GGA-PBEsol predicts that PtRh2 in P-3m1 has an ab-plane electron-phonon resistivity at 300 K of 6.263 micro-ohm cm, a c-axis resistivity due to electron-phonon scattering at 300 K of 7.603 micro-ohm cm, an electron-phonon coupling constant λ of 0.414 and an electron MFP at 300 K of 6.233 nm.
r²SCAN gives Na5Al2 in R-3m an ab-plane electron-phonon resistivity at 300 K of 54.95 micro-ohm cm, a c-axis resistivity due to electron-phonon scattering at 300 K of 42.98 micro-ohm cm, an electron-phonon coupling constant λ of 0.519 and an electron MFP at 300 K of 5.041 nm.
GGA-PBEsol gives ordered In0.5Ga0.5Te in P4/mmm an ab-plane electron-phonon resistivity at 300 K of 25.34 micro-ohm cm, a c-axis resistivity due to electron-phonon scattering at 300 K of 23.07 micro-ohm cm, an electron-phonon coupling constant λ of 0.811 and an electron MFP at 300 K of 6.325 nm.
r²SCAN predicts that Ti2S in P-3m1 (with the lattice vectors of Zr2S) (remark: doubtful) has an ab-plane electron-phonon resistivity at 300 K of 118.0 micro-ohm cm, a c-axis resistivity due to electron-phonon scattering at 300 K of 56.37 micro-ohm cm, an electron-phonon coupling constant λ of 0.251 and an electron MFP at 300 K of 3.797 nm. As measured, unstrained Ti2S (Pnnm) has a resistivity of 300 μΩ cm (293 K).
GGA-PBEsol gives Ta2Ru in P4/mmm an ab-plane electron-phonon resistivity at 300 K of 45.42 micro-ohm cm, a c-axis resistivity due to electron-phonon scattering at 300 K of 79.70 micro-ohm cm, an electron-phonon coupling constant λ of 0.774 and an electron MFP at 300 K of 3.102 nm.
r²SCAN gives SrSc3Zn2 in P4/mmm an ab-plane electron-phonon resistivity at 300 K of 43.95 micro-ohm cm, a c-axis resistivity due to electron-phonon scattering at 300 K of 60.99 micro-ohm cm, an electron-phonon coupling constant λ of 0.402 and an electron MFP at 300 K of 3.242 nm.
r²SCAN predicts that CdAg6Al in P-6m2 has an ab-plane electron-phonon resistivity at 300 K of 7.368 micro-ohm cm, a c-axis resistivity due to electron-phonon scattering at 300 K of 4.987 micro-ohm cm, an electron-phonon coupling constant λ of 0.304 and an electron MFP at 300 K of 18.81 nm.
r²SCAN gives TaZrCN in P63mc an ab-plane electron-phonon resistivity at 300 K of 25.96 micro-ohm cm, a c-axis resistivity due to electron-phonon scattering at 300 K of 80.35 micro-ohm cm, an electron-phonon coupling constant λ of 0.587 and an electron MFP at 300 K of 6.197 nm.
r²SCAN gives BaGe2Si2 in P-3m1 an ab-plane electron-phonon resistivity at 300 K of 19.67 micro-ohm cm, a c-axis resistivity due to electron-phonon scattering at 300 K of 51.16 micro-ohm cm, an electron-phonon coupling constant λ of 0.372 and an electron MFP at 300 K of 10.61 nm.
r²SCAN predicts that W3Mo3SnGe in R3 has an ab-plane electron-phonon resistivity at 300 K of 18.14 micro-ohm cm, a c-axis resistivity due to electron-phonon scattering at 300 K of 18.06 micro-ohm cm, an electron-phonon coupling constant λ of 0.458 and an electron MFP at 300 K of 6.145 nm.
r²SCAN predicts that BaRhCu2 in R3m has an ab-plane electron-phonon resistivity at 300 K of 8.972 micro-ohm cm, a c-axis resistivity due to electron-phonon scattering at 300 K of 52.30 micro-ohm cm, an electron-phonon coupling constant λ of 0.210 and an electron MFP at 300 K of 13.26 nm.
r²SCAN gives Hf2TiC3 in I4/mmm an ab-plane electron-phonon resistivity at 300 K of 22.24 micro-ohm cm, a c-axis resistivity due to electron-phonon scattering at 300 K of 19.47 micro-ohm cm, an electron-phonon coupling constant λ of 0.250 and an electron MFP at 300 K of 15.96 nm.
GGA-PBEsol gives MoAu3 in P63/mmc (with the lattice vectors of MoIr3) an ab-plane electron-phonon resistivity at 300 K of 34.99 micro-ohm cm, a c-axis resistivity due to electron-phonon scattering at 300 K of 49.33 micro-ohm cm, an electron-phonon coupling constant λ of 0.346 and an electron MFP at 300 K of 3.749 nm.
GGA-PBEsol predicts that Pt3Al in P-6m2 (on the lattice of Au3Al) has an ab-plane electron-phonon resistivity at 300 K of 16.53 micro-ohm cm, a c-axis resistivity due to electron-phonon scattering at 300 K of 31.67 micro-ohm cm, an electron-phonon coupling constant λ of 0.540 and an electron MFP at 300 K of 5.361 nm.
GGA-PBEsol predicts that ScTe in P-6m2 has an ab-plane electron-phonon resistivity at 300 K of 37.14 micro-ohm cm, a c-axis resistivity due to electron-phonon scattering at 300 K of 46.38 micro-ohm cm, an electron-phonon coupling constant λ of 0.398 and an electron MFP at 300 K of 3.288 nm.
r²SCAN gives TiTa2W3 in P-3m1 an ab-plane electron-phonon resistivity at 300 K of 17.14 micro-ohm cm, a c-axis resistivity due to electron-phonon scattering at 300 K of 23.09 micro-ohm cm, an electron-phonon coupling constant λ of 0.634 and an electron MFP at 300 K of 4.565 nm.
r²SCAN predicts that ZrRuRh2B in P4/mmm has an ab-plane electron-phonon resistivity at 300 K of 46.17 micro-ohm cm, a c-axis resistivity due to electron-phonon scattering at 300 K of 25.56 micro-ohm cm, an electron-phonon coupling constant λ of 0.534 and an electron MFP at 300 K of 5.073 nm.
GGA-PBEsol predicts that IrPt in R-3m has an ab-plane electron-phonon resistivity at 300 K of 8.340 micro-ohm cm, a c-axis resistivity due to electron-phonon scattering at 300 K of 6.992 micro-ohm cm, an electron-phonon coupling constant λ of 0.450 and an electron MFP at 300 K of 5.910 nm.
GGA-PBEsol predicts that YRh2PtB in P4/mmm (remark: doubtful) has an ab-plane electron-phonon resistivity at 300 K of 11.31 micro-ohm cm, a c-axis resistivity due to electron-phonon scattering at 300 K of 26.45 micro-ohm cm, an electron-phonon coupling constant λ of 0.045 and an electron MFP at 300 K of 118.3 nm.
GGA-PBEsol predicts that CuAu in P-3m1 has an ab-plane electron-phonon resistivity at 300 K of 3.478 micro-ohm cm, a c-axis resistivity due to electron-phonon scattering at 300 K of 5.247 micro-ohm cm, an electron-phonon coupling constant λ of 0.233 and an electron MFP at 300 K of 22.04 nm. When CuAu (Fm-3m) is measured, the resistivity is 14 μΩ cm (atomically disordered).
r²SCAN predicts that TiW2N3 in R32 has an ab-plane electron-phonon resistivity at 300 K of 23.74 micro-ohm cm, a c-axis resistivity due to electron-phonon scattering at 300 K of 31.67 micro-ohm cm, an electron-phonon coupling constant λ of 0.503 and an electron MFP at 300 K of 5.372 nm.
GGA-PBEsol gives D019 WIr3 in P63/mmc an ab-plane electron-phonon resistivity at 300 K of 17.65 micro-ohm cm, a c-axis resistivity due to electron-phonon scattering at 300 K of 14.18 micro-ohm cm, an electron-phonon coupling constant λ of 0.364 and an electron MFP at 300 K of 7.260 nm.
r²SCAN predicts that Sc4RuIr3 in I4/mmm has an ab-plane electron-phonon resistivity at 300 K of 3.256 micro-ohm cm, a c-axis resistivity due to electron-phonon scattering at 300 K of 3.122 micro-ohm cm, an electron-phonon coupling constant λ of 0.087 and an electron MFP at 300 K of 48.02 nm.
GGA-PBEsol gives rocksalt zirconium nitride in Fm-3m (uniaxial ε_[001] = +2.4%, ε_⊥ = 0) an ab-plane electron-phonon resistivity at 300 K of 11.78 micro-ohm cm, a c-axis resistivity due to electron-phonon scattering at 300 K of 15.07 micro-ohm cm, an electron-phonon coupling constant λ of 0.744 and an electron MFP at 300 K of 5.433 nm. In the lab, unstrained ZrN (Fm-3m) shows a resistivity of 13.5 μΩ cm (298 K, conductivity) and an electron–phonon coupling constant of 0.627 (by McMillan's formula from the critical temperature). In the lab, unstrained ZrN (fcc, Fm-3m) shows a resistivity of 21 μΩ cm.
r²SCAN predicts that TaV2Ga in P4/mmm has an ab-plane electron-phonon resistivity at 300 K of 32.34 micro-ohm cm, a c-axis resistivity due to electron-phonon scattering at 300 K of 29.36 micro-ohm cm, an electron-phonon coupling constant λ of 0.315 and an electron MFP at 300 K of 5.073 nm.
GGA-PBEsol predicts that PtIn2 in I4/mcm (on the lattice of RhIn2) has an ab-plane electron-phonon resistivity at 300 K of 15.38 micro-ohm cm, a c-axis resistivity due to electron-phonon scattering at 300 K of 26.42 micro-ohm cm, an electron-phonon coupling constant λ of 0.877 and an electron MFP at 300 K of 7.283 nm.
r²SCAN predicts that HfZr3CN3 in P3m1 has an ab-plane electron-phonon resistivity at 300 K of 36.53 micro-ohm cm, a c-axis resistivity due to electron-phonon scattering at 300 K of 16.76 micro-ohm cm, an electron-phonon coupling constant λ of 0.534 and an electron MFP at 300 K of 6.328 nm.
GGA-PBEsol gives Zr2CN in P3m1 (with the lattice vectors of Ti2CN) an ab-plane electron-phonon resistivity at 300 K of 7.642 micro-ohm cm, a c-axis resistivity due to electron-phonon scattering at 300 K of 9.796 micro-ohm cm, an electron-phonon coupling constant λ of 0.417 and an electron MFP at 300 K of 13.84 nm.
r²SCAN predicts that Ca2PtN2 in I4/mmm has an ab-plane electron-phonon resistivity at 300 K of 62.10 micro-ohm cm, a c-axis resistivity due to electron-phonon scattering at 300 K of 17.48 micro-ohm cm, an electron-phonon coupling constant λ of 0.240 and an electron MFP at 300 K of 5.708 nm.
r²SCAN predicts that ZrAu5Sb in P4/mmm (with the lattice vectors of ZrPt5Sb) has an ab-plane electron-phonon resistivity at 300 K of 17.84 micro-ohm cm, a c-axis resistivity due to electron-phonon scattering at 300 K of 30.57 micro-ohm cm, an electron-phonon coupling constant λ of 0.453 and an electron MFP at 300 K of 6.742 nm.
r²SCAN gives BaPdCuGa in R3m an ab-plane electron-phonon resistivity at 300 K of 22.16 micro-ohm cm, a c-axis resistivity due to electron-phonon scattering at 300 K of 176.5 micro-ohm cm, an electron-phonon coupling constant λ of 0.742 and an electron MFP at 300 K of 4.199 nm.
GGA-PBEsol predicts that V3Mo3Al2C4 in P3m1 (with the lattice vectors of Ta3Mo3Al2C4) has an ab-plane electron-phonon resistivity at 300 K of 60.38 micro-ohm cm, a c-axis resistivity due to electron-phonon scattering at 300 K of 577.9 micro-ohm cm, an electron-phonon coupling constant λ of 0.803 and an electron MFP at 300 K of 1.658 nm.